Simulation summary

Compound & Space group & System & Functional & Result & lab value \\
\hline
D019 Mg₀.₂₅Cd₀.₇₅ & - & - & r2SCAN meta-GGA & formation enthalpy -0.06 eV per atom & formation enthalpy -20.8 kJ/mol for MgCd3 (298 K) \\
α-AlNaO₂ & - & - & r²SCAN0 & atomic volume 9.2 Å^3/atom & - \\
tetragonal FeCuS₂ & P4̄2m, tetragonal & - & r2SCAN meta-GGA & atomic volume 19.0 Å^3/atom & FeCuS2 (I-42d): volume 18.22 Å³/atom (diffraction) \\
cubic BiPbKCl₆ & F4̄3m, cubic & - & r²SCAN+rVV10 & net spin moment 0.00 μ_B/atom & - \\
triclinic V₃LiO₆ & P1, triclinic & - & r²SCAN+U & atomic volume 9.8 Å^3/atom & - \\
trigonal RhKTe₂ & P3̄m1, trigonal & - & r2SCAN meta-GGA & D_calc 5.84 g/cm³ & - \\
monoclinic Fe₂NaO₄ & P2/m, monoclinic & - & r2SCAN meta-GGA & atomic volume 11.5 Å^3/atom & - \\
tetragonal KClO₄ & P4₁2₁2, tetragonal & nonmagnetic calculation & r2SCAN meta-GGA & atomic volume 14.7 Å^3/atom & KClO4 (Pnma): volume 14.80 Å³/atom (120 K, diffraction) \\
orthorhombic TaCsB₂O₆ & Pmn2₁, orthorhombic & - & r2SCAN meta-GGA & formation enthalpy -2.79 eV per atom & - \\
cubic NiNaH₃ & Pm3̄m, cubic & - & r²SCAN linear response, mean field & Néel temperature in the mean-field approximation (linear response) 1049 K & - \\
ZnIn2S4 & I-4 & - & r²SCANh & atomic volume 24.1 Å^3/atom & ZnIn2S4 (R3m): volume 22.65 Å³/atom (diffraction) \\
Ba2RhIr2B2 & C2/m & - & r2SCAN meta-GGA & calculated bandgap 0.00 eV & - \\